compound & space group & theory & volume [Å³/atom] & measured \\
\hline
LiNbO3 & Cmme & r²SCAN & 18.5 & LiNbO3 (R3c): volume 10.62 Å³/atom (diffraction) \\
LuBS3 & Pna21 & GGA-PBE & 18.7 & - \\
pyrite-type SnO$_2$ & Pa$\bar{3}$, #205 & r2SCANh & 10.9 & SnO2 (P42/mnm): volume 11.92 Å³/atom (diffraction) \\
CaBe2F6 & P2 & r²SCAN & 11.2 & - \\
La2MoO6 & R-3 & r²SCAN & 14.2 & La2MoO6 (I-42m): volume 14.85 Å³/atom (diffraction) \\
UZrO$_4$ & P4/mmm, #123 & r²SCAN & 12.3 & - \\
SrB$_8$O$_7$N$_4$ & C2, #5 & r²SCAN & 10.6 & - \\
LuCr(BO$_3$)$_2$ & R$\bar{3}$, #148 & r2SCAN+U & 9.9 & - \\